orthorhombic LaCoRh (Imma, no. 74), lattice parameters set to LaIrRh values by HISS → calculated bandgap energy 0.00 eV
triclinic NaAuCdSiS₂Se₂ (P1, no. 1) by r2SCAN → heat of formation -0.68 eV per atom
TaZnGaGe (I-4m2) by PBEsol (remark: doubtful) → Drude plasma energy ħω_p along the c axis 3.199 eV
TiVRu2Si4 (P4/mmm), on the lattice of TiVNi2Si4 by HSE06 (remark: doubtful; without LO-TO splitting) → highest-frequency Γ mode without LO–TO splitting 451 cm-1
CoPt3 (Pm-3m) by HSE06 → mean atomic volume 14.6 Å³/atom; vs experimental value: volume = 14.06 Å³/atom (diffraction)
AgAl2AsTe2 (I-4m2) by PBEsol → electron band mass 0.10 mₑ
trigonal SiSe₂ (P-3m1, no. 164) by HSE06+D3 → calculated bandgap energy 1.13 eV; vs experimental value: SiSe2 (phase not stated): band gap = 2.4 eV
Sc3SnO (Pm-3m) by MACE-MPA-0 (machine-learned potential) → heat of formation -1.58 eV per atom
tetragonal RhPdZnAl (P4mm, no. 99), +1.5% [110] uniaxial strain by PET-MAD-S 1.6 (machine-learned potential) → lowest zone-centre optic mode frequency (negative when imaginary) 113.9 cm-1
CaAuSi3 (I4mm) by PET-MAD-S 1.6 (machine-learned potential) → lowest zone-centre optic mode frequency (negative when imaginary) 102.7 cm-1
rhombohedral MoPt₃ (R-3m, no. 166) by EAM (force field) (remark: without LO-TO splitting) → highest-frequency Γ mode without LO–TO splitting 181 cm-1
tetragonal CsLiMnTe₂ (I-4m2, no. 119), (001) in-plane biaxial strain of -1.6% by MS-B86bl (remark: not the ground state) → net magnetization 1.00 μB/atom
tetragonal Li₃InAl₂Te₆ (I-4, no. 82) by PBEsol → K_0 28 GPa
8H-ZnS (P63mc) by GW (G₀W₀@r²SCAN) → calculated lowest direct band-gap energy E_dir 3.646 eV; vs experimental value: band gap = 3.83 eV (8H)
AgAu3In8 (Pm-3m) by PBEsol → DOS near E_F (about ±0.4 eV) 0.330 states/eV per atom, max. Γ phonon freq. (computed cell) 151.2 cm-1, mixing energy relative to AuIn₂ and AgIn₂ in the Fm-3m structure 0.482 meV/atom
YGa (Cmcm) by PBEsol → ρ_calc 5.687 g/cm3, ⟨d_NN⟩ 2.800 Å, unit-cell edge length a 4.283 Å, lattice constant b 10.78 Å, length of lattice vector c 4.012 Å, average Ga-site bond length (9 nearest neighbors) 2.958 Å; vs experimental value: a = 4.302, b = 10.86, c = 4.073 Å (on the paper's own axes)